DFT-PBE predicts that Ge-I(111) surface (16.6-Å-thick slab passivated with hydrogen) has a surface energy referenced to the bulk and molecular H2 of 0.297 J m⁻².
Experiment gives PtTe2 (P-3m1) a volume of 24.43 Å³/atom (diffraction). PET-MAD-S 1.6 (machine-learned potential) predicts that trigonal PtTe2 [P-3m1, no. 164] (remark: doubtful: it relaxed to a cell whose proportions differ from the given one's by over 8%) has an average volume per atom of 26.5 A^3/atom.
DFT-r2SCAN predicts that cubic ZnPb [Pm-3m, no. 221] has an electronic density of states near the Fermi level (within about 0.2 eV) of 0.458 states/eV per atom and a mean carrier speed at the Fermi energy of 12.68 10⁵ m/s.
DFT (LDA) gives hexagonal RuIr(11-20) surface [P-6m2, no. 187] (9.6 Å slab) (remark: doubtful: it includes the strain energy of another functional's geometry) a specific surface energy of 3.87 J m⁻².
Measurements on TiO2 (anatase, I41/amd) find an electron affinity of 4.1 eV (conduction band minimum relative to vacuum). optB88-vdW predicts that anatase TiO2(100) surface [I41/amd, no. 141] (7.6 Å slab) has an electron affinity of 5.20 eV.
PBE+rVV10L gives the (001) surface of ZrGeO4 [I41/a] (10.5 Å film) a calculated direct band gap of 3.890 eV.
PET-OMAD-S (machine-learned potential) predicts that monoclinic Al2AsP [P21/m, no. 11] has an average volume per atom of 22.4 A^3/atom.
In the lab, TaS2 (P63/mmc) shows a work function of 5.6 eV. DFT-PBE gives a two-dimensional structure of 6R-TaS2 [R3m, no. 160] (2 layers thick) (remark: doubtful) an electron work function of 5.04 eV.
DFT-PBE predicts that the point defect Ga_Sn in trigonal SnSi3C4 [P3m1, no. 156] (ε_biaxial = +1.5%, strain plane (0001) in the ordered-cell basis, doping level 1/4) (remark: doubtful) has a mean distance between the dopant and its 4 nearest neighbours of 2.050 angstrom.
PBE+D3(BJ) predicts that the neutral point defect O_i in monoclinic MgSn3Zn2O6 [Pm, no. 6] (24 atoms per supercell, pure elements as reference) has a defect formation enthalpy ΔHf of -2.99 eV.
DFT-PBE gives ullmannite-type PdSbSe(001) surface (9.5 Å slab) an electron work function of 4.67 eV.
DFT (LDA) gives the (001) surface of Co3Cu2 [Immm] (6.1 Å film) a specific surface energy of 3.28 J m⁻².